Computed values

perite BiPbO2Cl | DFT (LDA) | formation enthalpy: -1.5 eV atom⁻¹
D023 HfAl3 (space group I4/mmm) | OFR2 | unit-cell edge length a: 3.966 Å | lattice constant c: 17.016 Å [expt.: a = 3.99, c = 17.15 Å (X-ray diffraction)]
C40 NbSi2 (space group P6_222) | HSEsol | magnetization M: 0.0 μB/atom
AuBe5-type Ni5Zr (space group F-43m) | B3LYP | volume: 13 Å³ per atom
cubic perovskite SnCsCl3 | revPBE+D3 | formation enthalpy: -1.6 eV atom⁻¹
perovskite ScGdO3 | BLYP (remark: of the electrons alone, at long wavelengths) | refractive index: 2.21 | Δn: 0.0600 [expt.: ScGdO3 (Pnma): refractive index 2.17 (film, ellipsometry at 400 nm)]
chalcopyrite AlAgTe2, on the r2SCAN+rVV10 structure | PBE0 | theoretical band gap Eg: 2.7 eV [expt.: band gap 2.27 eV (chalcopyrite, 300 K)]
CdP4 (space group P21/c) | OFR2 | volume: 20 Å³ per atom [expt.: volume 20.67 Å³/atom (diffraction)]
Mo4Y2O15 (space group P2_1/c) | PBE0 | theoretical band gap Eg: 5.7 eV [expt.: optical gap 3.5 eV (roughly, from a Tauc plot for an indirect gap, at an unstated temperature, by diffuse reflectance, on a powder)]
InP | r2SCAN+D3 | longitudinal acoustic velocity (vL): 4.95 km/s | transverse sound velocity: 2.69 km/s | Debye temp.: 301 K [expt.: longitudinal speed of sound 5.13 km/s, transverse speed of sound 3.1 km/s, Debye temperature 321 K (zincblende, 0 K)]
Cr3Si-type AlNb3 | HSEsol | Debye temp.: 227 K [expt.: Debye temperature 290 K]
B1 TaC | DFT-HSE06 | volume: 11 Å³ per atom [expt.: volume 11.04 Å³/atom (diffraction)]